{"formula": "rhombohedral CaSc2ZrO6", "sg": "R-3", "xc": "DFT-HSE06", "calculated band gap E_g [eV]": 5.92}
{"formula": "tetragonal oxygen difluoride", "sg": "I4_1/amd", "xc": "GW (G₀W₀@r²SCAN)", "calculated band gap E_g [eV]": 9.35}
{"formula": "monoclinic Ba3MoO6", "sg": "C2/m", "case": "+2% biaxial strain parallel to (010)", "xc": "DFT (LDA)", "calculated band gap E_g [eV]": 1.88}
{"formula": "cubic NbRhSn", "sg": "F-43m", "case": "+1.5% uniaxial deformation along [111], cell otherwise fixed", "xc": "DFT-HSE06", "calculated band gap E_g [eV]": 1.33}
{"formula": "Al2In2N2PAs", "sg": "Pmm2", "case": "+2% biaxial strain in the (100) plane", "xc": "DFT-HSE06", "calculated band gap E_g [eV]": 0.00}
{"formula": "rhombohedral CdAt2", "sg": "R-3m", "case": "at 0.5 GPa", "xc": "rMS-RPBEl", "calculated band gap E_g [eV]": 1.54}
{"formula": "W3Mn", "sg": "Cmmm", "xc": "HSE03", "calculated band gap E_g [eV]": 0.00}
{"formula": "SrY2F8", "sg": "C2/m", "case": "-1.5% uniaxial strain along [001]", "xc": "HLE16", "calculated band gap E_g [eV]": 8.21}
{"formula": "hexagonal Cd2LaZn3", "sg": "P6/mmm", "xc": "M06-SX", "calculated band gap E_g [eV]": 0.00}
{"formula": "CoNi3Cu2Sn2", "sg": "Fmmm", "xc": "DFT-HSE06", "calculated band gap E_g [eV]": 0.00}
{"formula": "KPtO6I", "sg": "P312", "xc": "evGW@r²SCAN", "calculated band gap E_g [eV]": 5.10}
{"formula": "TlSe-type InGaTe2", "sg": "I4/mcm", "case": "+2% biaxial strain in the (110) plane", "xc": "DFT-HSE06", "calculated band gap E_g [eV]": 0.33}
{"formula": "monoclinic MoAl7", "sg": "P2/m", "xc": "DFT-PBEsol", "calculated band gap E_g [eV]": 0.00}
{"formula": "tetragonal NiInAs", "sg": "P4/nmm", "xc": "GAM", "calculated band gap E_g [eV]": 0.00}
{"formula": "hexagonal Nb3CN2", "sg": "P-62m", "xc": "DFT-HSE06", "calculated band gap E_g [eV]": 0.00}
{"formula": "half-Heusler YNiSb", "xc": "GW (G₀W₀@PBE)", "calculated band gap E_g [eV]": 0.88}
{"formula": "orthorhombic Ba2ZnO3", "sg": "Immm", "xc": "evGW0@r²SCAN", "calculated band gap E_g [eV]": 3.32}
{"formula": "orthorhombic Cd2HgS2Te", "sg": "Imm2", "xc": "HISS", "calculated band gap E_g [eV]": 1.27}
{"formula": "hexagonal SnSSe", "sg": "P6_3mc", "xc": "rVV10", "calculated band gap E_g [eV]": 0.36, "experiment": "SnSSe (alloy, P-3m1): band gap 1.59 eV (nanostructure, diffuse reflectance)"}
{"formula": "LaYO3", "sg": "P3m1", "case": "-2.25% biaxial strain in the (0001) plane", "xc": "LDA (VWN)", "calculated band gap E_g [eV]": 4.04}
{"formula": "trigonal CsYSe2", "sg": "P-3m1", "xc": "SCAN", "calculated band gap E_g [eV]": 2.36}
{"formula": "trigonal ordered CdS0.8Te0.2", "sg": "P3m1", "case": "at the lattice parameters of Hg5S4Te", "xc": "CAM-B3LYP", "calculated band gap E_g [eV]": 3.19, "experiment": "CdS0.8Te0.2 (alloy): optical gap 2.0 eV (film, direct allowed transition, Tauc plot)"}
{"formula": "rhombohedral Mo3Te5Se", "sg": "R3", "xc": "DFT-HSE06", "calculated band gap E_g [eV]": 0.74}
{"formula": "tetragonal SnSi2Ge3", "sg": "I-4m2", "xc": "mBJ", "calculated band gap E_g [eV]": 0.75}